Simulation summary

orthorhombic ordered Mg0.2Zn0.8O (Imm2), +2.4% uniaxial strain along [010] by PBEsol -> calculated smallest direct gap 0.995 eV; vs lab value: Mg0.2Zn0.8O (alloy, Fm-3m): smallest direct gap 4.73 eV (film, abstract says band gap)